Computed values

According to PBEsol0, ZnSn2Pb3S6 in C2/m, no. 12 has a calculated energy gap of 1.15 eV. Experiment gives InN (P63mc) a band gap of 0.7 eV (photoluminescence). According to PBE0, wurtzite InN in P63mc has a calculated energy gap of 1.23 eV. According to DFT (PBEsol), AlInCu2O4 in P2/m, no. 10 (+1% equibiaxial strain in (100), other strain components zero) has a calculated energy gap of 0.97 eV. According to vdW-DF3-opt1, CdLiI3 in C2/m, no. 12 (under uniaxial strain of +1.6% in the [100] direction) has a calculated energy gap of 2.46 eV. According to DFT (r2SCAN), Zn4Si3GeO12 in P-1, no. 2 (at a pressure of 7.5 GPa) has a calculated energy gap of 4.35 eV. In experiments on Cu2ZnGeSe4 (I-4), the band gap is 1.38 eV (powder, diffuse reflectance). At the B3PW91 level, Cu2ZnGeSe4 in I-4 shows a calculated energy gap of 1.42 eV. According to vdW-DF2, NiPtAl2 in P4/mmm (+1.5% shear strain between [100] and [001]) has a calculated energy gap of 0.00 eV. At the r2SCAN-L level, CaGe3Te4 in Pm, no. 6 shows a calculated energy gap of 0.63 eV. According to LDA (VWN), Cu2Co in I4/mmm, no. 139 has a calculated energy gap of 0.00 eV. According to hybrid DFT (HSE06), ReTaTe4 in Amm2, no. 38 has a calculated energy gap of 0.00 eV. In experiments on unstrained AgGaP2Se6 (β, trigonal), the band gap is 1.91 eV. According to HSE06+D3, AgGaP2Se6 in P-31c (-1% biaxial strain in the (0001) plane) has a calculated energy gap of 1.53 eV. At the optPBE-vdW level, Al2NbTa2W3 in Pm, no. 6 shows a calculated energy gap of 0.00 eV. At the DSH level, C2N4O4S3 in C2/c, no. 15 (at a pressure of 1.5 GPa) shows a calculated energy gap of 3.78 eV. Experiment gives Mg3N2 (Ia-3) a band gap of 2.8 eV. At the BLYP level, Mg3N2 in P-3m1 shows a calculated energy gap of 1.72 eV. At the SCAN+rVV10 level, Zn3Sc2Si in Fmmm, no. 69 shows a calculated energy gap of 0.00 eV. Experimentally, CaSnO3 (Pnma) has a band gap of 4.4 eV (powder, diffuse reflectance). According to hybrid DFT (HSE06), calcium tin oxide in P4/mbm, no. 127 has a calculated energy gap of 3.76 eV.